Calculated properties

Q: What does DFT (PBEsol) give for GeSi7 in Pm (on the lattice of SnSi7)?
A: The computed electronic band gap is 0.55 eV.

Q: What does DFT (PBE) give for Cu2NBr in No. 156?
A: The computed electronic band gap is 0.00 eV.

Q: What does GW (G0W0 from PBE) give for half-Heusler HfNiSi (at 16 GPa)?
A: The computed electronic band gap is 1.37 eV.

Task: estimate the DFT (PBEsol) result for 2H-SiC in No. 186 (+2.25% shear strain between [1-100] and [0001]).
Answer: computed electronic band gap 2.07 eV
In the lab, unstrained SiC (2H, P63mc) shows a band gap of 3.2 eV.

Q: What does PBE0@PBE give for a nanosheet of SnPt2S2Te3Se?
A: The computed electronic band gap is 2.34 eV.

Q: What does GW (G0W0 from PBE) give for rock salt NaBr (at 3 GPa)?
A: The computed electronic band gap is 6.94 eV.
In experiments on NaBr (Fm-3m) at ambient pressure, the band gap is 7.1 eV.

Task: estimate the HSEsol result for NaAlTe2 in No. 140.
Answer: computed electronic band gap 1.92 eV

Q: What does GW (G0W0 from PBE) give for HfSiC2 in No. 156?
A: The computed electronic band gap is 1.57 eV.

Q: What does DFT (PBE) give for ordered Mg0.25Zn0.75S0.5Se0.5 in No. 6?
A: The computed electronic band gap is 1.60 eV.

Q: What does r²SCAN+rVV10 give for ordered Sn0.5Ge0.5OS in No. 65?
A: The computed electronic band gap is 0.00 eV.

Q: What does PBE0 give for GeSi5 in No. 12 (-0.5% uniaxial strain along [001]) (remark: doubtful: the k-points may have missed a band edge, or a crossing of bands)?
A: The computed electronic band gap is 1.61 eV.

Q: What does rev-vdW-DF2 give for Mo3ReS8 in No. 44 (+0.75% uniaxial strain along [100])?
A: The computed electronic band gap is 0.00 eV.

Task: estimate the r2SCAN meta-GGA result for Cu5CdO6 in No. 8.
Answer: computed electronic band gap 0.00 eV

Q: What does PBE+D3 give for rock salt LuS?
A: The computed electronic band gap is 0.00 eV.

Task: estimate the MS2 result for CoAg2Al5 in P-3m1 (+1.6% uniaxial strain along [0001]).
Answer: computed electronic band gap 0.00 eV

Task: estimate the rVV10 result for ordered PbTi0.5Zr0.5O3 in No. 123 (on the lattice of Pb2HfZrO6).
Answer: computed electronic band gap 2.21 eV